Computed values

| compound | space group | system | measured | theory | remark | cell volume per atom [Å³ per atom] |
|---|---|---|---|---|---|---|
| rhombohedral HfOI2 | R3m, #160 | - | - | DFT (LDA) | - | 22.6 |
| cubic La3CoO | Pm-3m, #221 | - | - | MACE-MPA-0 (machine-learned potential) | - | 24.5 |
| tetragonal La3PdNi2 | P4/mmm, #123 | - | - | MACE-MPA-0 (machine-learned potential) | - | 23.3 |
| tetragonal PuSe2 | P4/nmm, #129 | +0.5% biaxial strain in the (001) plane | - | DFT-PBEsol | - | 22.1 |
| orthorhombic CaMg2CdTe3Se | Fmm2, #42 | - | - | DFT-r2SCAN | - | 27.3 |
| trigonal MgZn7S4Se4 | P3m1, #156 | - | - | PET-OMat-S (machine-learned potential) | - | 22.3 |
| monoclinic Sc4Pd3Au | Pm, #6 | - | - | DFT-HSE06 | - | 19.1 |
| Ca3Cd2AsP3 | Cm | - | - | DFT-HSE06 | - | 22.9 |
| tetragonal Tl2TeO2F4 | I4/m, #87 | - | - | DFT-HSE06 | - | 19.6 |
| CaAuAs | P-6m2 | - | - | DFT-HSE06 | - | 22.9 |
| rhombohedral Al7NP6 | R3m, #160 | - | - | MACE-MPA-0 (machine-learned potential) | - | 19.2 |
| Hg3WN4 | I-42m | -1% uniaxial strain along [001] | - | MACE-MPA-0 (machine-learned potential) | - | 16.6 |
| hexagonal LaB4C4 | P-6m2, #187 | +2.4% biaxial strain in the (0001) plane | - | MS1 | - | 13.6 |
| tetragonal ScLiIn2 | P4/mmm, #123 | - | - | MACE-MPA-0 (machine-learned potential) | doubtful: it relaxed to a cell whose proportions differ from the given one's by over 8% | 21.7 |
| cubic ordered PbSe0.5Te0.5 | Fd-3m, #227 | - | - | DFT-r2SCAN | - | 32.1 |
| tetragonal TiZnGa2 | P4/mmm, #123 | - | - | SevenNet-l3i5 (machine-learned potential) | - | 15.4 |
| rhombohedral Ag2MoBr6 | R-3, #148 | -0.5% uniaxial strain along [11-20] | - | r2SCAN+rVV10 | - | 26.9 |
| cubic TeSe2 | Pa-3, #205 | - | - | rev-vdW-DF2 | - | 27.3 |
| monoclinic Ba4SiI4 | C2/m, #12 | - | - | PET-MAD-S 1.6 (machine-learned potential) | - | 48.4 |
| D019 V3Sn | - | - | volume = 15.99 Å³/atom (diffraction) | DFT-PBEsol | - | 15.1 |
| monoclinic MgAg5 | C2/m, #12 | - | - | HISS+SOC | - | 17.8 |
| RbLiCrO4 | P31c | - | RbLiCrO4 (P63): volume = 16.89 Å³/atom (diffraction) | DFT-PBEsol | - | 16.3 |
| rhombohedral Ag6BiAsO8 | R3, #146 | - | - | TM | - | 13.9 |
| orthorhombic MoFeGa | Imm2, #44 | spins up-up-down | - | DFT-HSE06 | doubtful: it relaxed to a cell whose proportions differ from the given one's by over 8% | 14.1 |
| tetragonal HfTiRhAu3 | P4mm, #99 | - | - | r2SCAN-L | - | 17.3 |
| cubic perovskite SmNiO3 | - | started as Pm-3m | SmNiO3 (Pnma): volume = 10.96 Å³/atom (diffraction) | MACE-MPA-0 (machine-learned potential) | - | 11.1 |
| monoclinic ZrVO4 | P2/c, #13 | spins alternating (001) planes | - | DFT-PBEsol | - | 10.3 |
| monoclinic BaAgBiS3 | P2_1/m, #11 | - | - | DFT-PBEsol | - | 25.3 |
| trigonal Ga3B3As4Bi2 | P3m1, #156 | - | - | PET-OMAD-S (machine-learned potential) | - | 20.3 |
| tetragonal Zr4AuIn3 | P4/mmm, #123 | - | - | DFT-HSE06 | - | 21.2 |
| Ca2Ir2Al | Immm | - | - | DFT-r2SCAN | - | 20.5 |
| Co7Al2 | P-3m1 | spins alternating (11-20) planes | - | DFT-PBEsol | - | 10.5 |